Computed values

AsP [P2/m], sheet, 1 layer by PBEsol+D3(BJ) -> calculated lowest direct bandgap 1.792 eV; vs observed: bulk AsP (alloy, Cmce): band gap = 0.23 eV (FTIR absorption)
Ba2SnP2 [P21/c] by PET-MAD-S 1.6 (machine-learned potential) -> Debye temperature derived from elastic moduli 212.9 K
CaHfIrGa [F-43m, no. 216] by HSE -> νH 0.304, speed of sound (longitudinal, polycrystalline) 4.360 km/s, transverse sound velocity vt of the polycrystalline aggregate 2.313 km/s, Debye temperature derived from elastic moduli 295.4 K
Fe4Co2Pt5Ni5 [Amm2, no. 38] by r²SCAN -> electronic density of states near the Fermi level (within about 0.4 eV) 0.559 states/eV per atom, spin polarization near the Fermi level -43.58 %, largest local spin magnetic moment μ_spin 3.337 μ_B
Heusler Co2MnGa [Fm-3m, no. 225], molybdenum incorporated on the cobalt sublattice, on 1 of 16 sublattice sites by GGA-PBEsol (remark: doubtful) -> energy of substitution 1.09 eV
GaPSSe3 [P1, no. 1], chlorine incorporated on the sulfur sublattice, on 1 of 6 sublattice sites by HSE -> calculated widest band gap in the vicinity of the Fermi level 1.209 eV, calculated gap between the highest occupied and lowest unoccupied levels 1.209 eV, total spin moment per cell 1 μ_B, largest local spin magnetic moment μ_spin 0.261 μ_B
NbVMo2B4 [Amm2, no. 38] by GGA-PBEsol (remark: without LO-TO splitting) -> highest-frequency Γ mode without LO–TO splitting 789 cm^-1
Ir2Rh [I4_1/amd, no. 141], (001) facet, 22.9 Å thin film by r²SCAN -> surface energy σ 2.93 J m⁻²
Ni2GaP, (010) film, about 8 Å thick (on the ordered crystal's own axes) by PBEsol+DMFT -> long-time d-shell moment in the paramagnet (maximum over sites) 0.056 μ_B, largest instantaneous d-shell magnetic moment 1.001 μ_B, quasi-particle mass in units of the bare band mass 1.155
LaYInGa [P4mm, no. 99] by BLYP (remark: doubtful: it includes the strain energy of another functional's geometry) -> formation enthalpy -0.49 eV atom⁻¹
In3GaTe2Se2 [Pm, no. 6], neutral interstitial copper, 32-atom supercell, referenced to the pure elements by r2SCAN+D3(BJ)-ATM (remark: doubtful) -> energy of formation 1.47 eV
Ba5Mg4Ga [P4/mmm], (101) surface, 8.1 Å film by GGA-PBEsol -> surface energy σ 0.50 J m⁻²